According to HSE06@PBE, Sn3Si5 in P-43m, #215 has a calculated widest band gap in the vicinity of the Fermi level of 0.916 eV and a calculated energy gap between occupied and unoccupied states of 0.916 eV.

According to DFT-PBEsol, PbSb2O3S3 in Cm, #8 has a calculated widest band gap in the vicinity of the Fermi level of 1.727 eV and a calculated energy gap between occupied and unoccupied states of 1.727 eV.

According to HSE06@PBE, a Bi_Si center in Si2N2O in Cmc21, #36 (substitution level 1/12) has a calculated widest band gap in the vicinity of the Fermi level of 3.132 eV, a calculated energy gap between occupied and unoccupied states of 1.188 eV, a total magnetic moment per cell of 1 Bohr magnetons and a maximum site-projected spin moment of 0.179 Bohr magnetons.

At the B3LYP level, an O_N center (site 6 of 8) in SnSi5N8 in Pm, #6 (substitution level 1/16) (remark: doubtful: the run may have ended in a false, metastable or unconverged electronic or spin state) shows a calculated widest band gap in the vicinity of the Fermi level of 2.000 eV, a calculated energy gap between occupied and unoccupied states of 0.000 eV, a total magnetic moment per cell of 0.500 Bohr magnetons and a maximum site-projected spin moment of 0.096 Bohr magnetons.

According to HSE06@PBE, HfZrO4 in Pc, #7 has a calculated widest band gap in the vicinity of the Fermi level of 5.675 eV and a calculated energy gap between occupied and unoccupied states of 5.675 eV.

According to DFT-PBEsol, an Al_Pb center in a sheet of PbSb2Te4 (substitution level 1/4) (remark: doubtful: the moment doesn't fit the electron count, so bands are partly filled on this k-mesh) has a calculated widest band gap in the vicinity of the Fermi level of 0.303 eV and a calculated energy gap between occupied and unoccupied states of 0.000 eV.

At the PBE0@PBE level, Mg2CdZnO4 in Pm, #6 (ε_biaxial = +0.8%, strain plane (001) in the ordered-cell basis) shows a calculated widest band gap in the vicinity of the Fermi level of 3.494 eV and a calculated energy gap between occupied and unoccupied states of 3.494 eV.

According to DFT-r2SCAN, a Sr_Ba center in fluorite-type BaF2 (substitution level 1/8) has a calculated widest band gap in the vicinity of the Fermi level of 7.208 eV and a calculated energy gap between occupied and unoccupied states of 7.208 eV. Experiment gives undoped BaF2 (Fm-3m) a band gap of 10.6 eV (probably a direct gap, at 298 K, by two-photon absorption).

According to rVV10, a Cl_S center in Sn2SSe in Pmn21, #31 (substitution level 1/8) has a calculated widest band gap in the vicinity of the Fermi level of 0.570 eV and a calculated energy gap between occupied and unoccupied states of 0.000 eV.

According to DFT-PBE, a Cd_Au center in K3Au3Sb2 in R-3m, #166 (substitution level 1/12) has a calculated widest band gap in the vicinity of the Fermi level of 0.926 eV and a calculated energy gap between occupied and unoccupied states of 0.000 eV.

At the DFT-PBE level, Al4P2AsSb in R3m shows a calculated widest band gap in the vicinity of the Fermi level of 0.338 eV and a calculated energy gap between occupied and unoccupied states of 0.338 eV.

At the DFT-PBE level, TaNb2VO10 in Pm shows a calculated widest band gap in the vicinity of the Fermi level of 1.406 eV and a calculated energy gap between occupied and unoccupied states of 1.406 eV.

At the DFT-HSE06 level, a Vac_N^{×} center (next to 3 Ge) in Ge3Si3N8 in P-6, #174 (28 atoms per supercell) shows a calculated widest band gap in the vicinity of the Fermi level of 2.107 eV, a calculated energy gap between occupied and unoccupied states of 0.476 eV, a total magnetic moment per cell of 1 Bohr magnetons and a maximum site-projected spin moment of 0.139 Bohr magnetons.

At the HSEsol level, a N_O center (next to 1 I) in Rb2O6IBr in R3m, #160 (N doping level: 16.7%) (remark: doubtful) shows a calculated widest band gap in the vicinity of the Fermi level of 2.053 eV.

At the PBE+D3(BJ) level, CdIn2Se4 in Aem2, #39 shows a calculated widest band gap in the vicinity of the Fermi level of 0.680 eV and a calculated energy gap between occupied and unoccupied states of 0.680 eV. Measurements on CdIn2Se4 (P-42m) find a band gap of 1.55 eV (photocurrent spectral response in a photoelectrochemical cell).

According to DFT-r2SCAN, Se substituting for Bi in Al5Sb4Bi in I-4m2 (1 in 5) has a calculated widest band gap in the vicinity of the Fermi level of 1.237 eV and a calculated energy gap between occupied and unoccupied states of 0.000 eV.